Simulation summary

optB86b-vdW predicts that ScSbSe2Te [#1] has a calculated largest eigenvalue gap in the neighborhood of the Fermi level of 0.692 eV and a calculated energy separation between the highest filled and lowest empty states of 0.692 eV. r²SCAN predicts that a Se_Br center (3-fold site) in KBr2Cl [#8] (1-in-16 replacement) has a calculated largest eigenvalue gap in the neighborhood of the Fermi level of 0.877 eV and a calculated energy separation between the highest filled and lowest empty states of 0.675 eV. GW (G₀W₀@HSE06) gives V3TaO10 [#115] a calculated largest eigenvalue gap in the neighborhood of the Fermi level of 3.241 eV and a calculated energy separation between the highest filled and lowest empty states of 3.241 eV. HISS gives Al2Ga5As6Sb [#160] a calculated largest eigenvalue gap in the neighborhood of the Fermi level of 0.958 eV and a calculated energy separation between the highest filled and lowest empty states of 0.958 eV. MS0 predicts that a Pb_Zn center in gahnite (Al2ZnO4) (1-in-4 replacement) has a calculated largest eigenvalue gap in the neighborhood of the Fermi level of 2.174 eV and a calculated energy separation between the highest filled and lowest empty states of 2.174 eV. HSE gives an As_O center (5-fold site) in orthorhombic TiCaO3 (1-in-24 replacement) (remark: doubtful) a calculated largest eigenvalue gap in the neighborhood of the Fermi level of 1.343 eV. Experimentally, undoped TiCaO3 (Pnma) has a band gap of 3.4 eV (ceramic, approximate). PBEsol+SOC predicts that an Ir_Si center in tetragonal SiS2 [#122] (1-in-8 replacement) has a calculated largest eigenvalue gap in the neighborhood of the Fermi level of 1.111 eV and a calculated energy separation between the highest filled and lowest empty states of 0.000 eV. HSE06+D3 predicts that a S_Se center (site 2 of 5) in Sn4HfSe10 [#164] (x_S = 2.5%) has a calculated largest eigenvalue gap in the neighborhood of the Fermi level of 1.326 eV and a calculated energy separation between the highest filled and lowest empty states of 1.326 eV. HSE predicts that a Fe_Mn center in MnSe [#119] (1-in-16 replacement) (remark: doubtful) has a calculated largest eigenvalue gap in the neighborhood of the Fermi level of 3.160 eV. As measured, undoped MnSe (NaCl type, Fm-3m) has a band gap of 2.5 eV. SCAN0 predicts that SnSSe [#156] has a calculated largest eigenvalue gap in the neighborhood of the Fermi level of 2.086 eV and a calculated energy separation between the highest filled and lowest empty states of 2.086 eV. Measurements on SnSSe (alloy, P-3m1) find a band gap of 1.59 eV (nanostructure, diffuse reflectance). RS-DDH gives a V_Hg^0 center in Zn3HgS3Te [#8] (32-atom supercell) (remark: doubtful) a calculated largest eigenvalue gap in the neighborhood of the Fermi level of 0.222 eV, a total magnetic moment per cell of 0.000 μ_B and a largest local spin magnetic moment μ_spin of 0.076 μ_B. rVV10 gives a neutral Sb-on-As antisite in Al4AsSb3 [P3m1] (72-atom cell) a calculated largest eigenvalue gap in the neighborhood of the Fermi level of 0.301 eV and a calculated energy separation between the highest filled and lowest empty states of 0.301 eV. HSE06+D3 predicts that CaI2 [R-3m] has a calculated largest eigenvalue gap in the neighborhood of the Fermi level of 4.649 eV and a calculated energy separation between the highest filled and lowest empty states of 4.649 eV. Measurements on CaI2 (P-3m1) find a band gap of 6.0 eV. r²SCAN predicts that Al3Ga4P2As5 [#160] has a calculated largest eigenvalue gap in the neighborhood of the Fermi level of 1.360 eV and a calculated energy separation between the highest filled and lowest empty states of 1.360 eV. HSE gives Nb substituting for Sc in thortveitite (Sc2Si2O7) [C2/m] (1 in 6) a calculated largest eigenvalue gap in the neighborhood of the Fermi level of 3.593 eV, a calculated energy separation between the highest filled and lowest empty states of 1.979 eV, a total magnetic moment per cell of 2 μ_B and a largest local spin magnetic moment μ_spin of 1.211 μ_B. HSE06+D3(BJ) predicts that Hg substituting for Ga (site 1 of 3) in monoclinic GaTe [C2/m] (16.7% Hg) (remark: doubtful: the moment doesn't fit the electron count, so bands are partly filled on this k-mesh) has a calculated largest eigenvalue gap in the neighborhood of the Fermi level of 0.824 eV, a calculated energy separation between the highest filled and lowest empty states of 0.000 eV, a total magnetic moment per cell of 0.720 μ_B and a largest local spin magnetic moment μ_spin of 0.185 μ_B. In experiments on undoped GaTe (C2/m), the band gap is 1.69 eV. PBE0 gives an As_S center in YbCsS2 [#166] (1-in-14 replacement) (remark: doubtful; 4f levels left out) a calculated largest eigenvalue gap in the neighborhood of the Fermi level of 1.603 eV. HSE12s gives Ga substituting for Al in LaAlO3 [Imma] (1 in 12) a calculated largest eigenvalue gap in the neighborhood of the Fermi level of 5.455 eV and a calculated energy separation between the highest filled and lowest empty states of 5.455 eV. In experiments on undoped LaAlO3 (R-3c), the band gap is 5.6 eV (single crystal, optical measurement). r2SCAN50 predicts that MgZn7SSe7 [Cm] has a calculated largest eigenvalue gap in the neighborhood of the Fermi level of 5.127 eV and a calculated energy separation between the highest filled and lowest empty states of 5.127 eV. HSE gives a Cu_Ca center in Ca3PBr3 [#221] (x_Cu = 16.7%) a calculated largest eigenvalue gap in the neighborhood of the Fermi level of 2.435 eV, a calculated energy separation between the highest filled and lowest empty states of 0.000 eV, a total magnetic moment per cell of 1 μ_B and a largest local spin magnetic moment μ_spin of 0.209 μ_B. DFT-LDA gives a V_N^0 center (site 4 of 4) in AlScY6N8 [#10] (32-atom supercell) a calculated largest eigenvalue gap in the neighborhood of the Fermi level of 0.372 eV and a calculated energy separation between the highest filled and lowest empty states of 0.000 eV. B3LYP gives Zn2CdMgSe4 [#121] a calculated largest eigenvalue gap in the neighborhood of the Fermi level of 2.695 eV and a calculated energy separation between the highest filled and lowest empty states of 2.695 eV. r2SCAN+rVV10 predicts that a Ti_Al center in chalcopyrite AlAgTe2 (1-in-8 replacement) has a calculated largest eigenvalue gap in the neighborhood of the Fermi level of 0.572 eV and a calculated energy separation between the highest filled and lowest empty states of 0.572 eV. When undoped AlAgTe2 (chalcopyrite, I-42d) is measured, the band gap is 2.27 eV (300 K). HSE predicts that ordered Sn0.125Ge0.125Si0.75 [#156] has a calculated largest eigenvalue gap in the neighborhood of the Fermi level of 0.438 eV and a calculated energy separation between the highest filled and lowest empty states of 0.438 eV.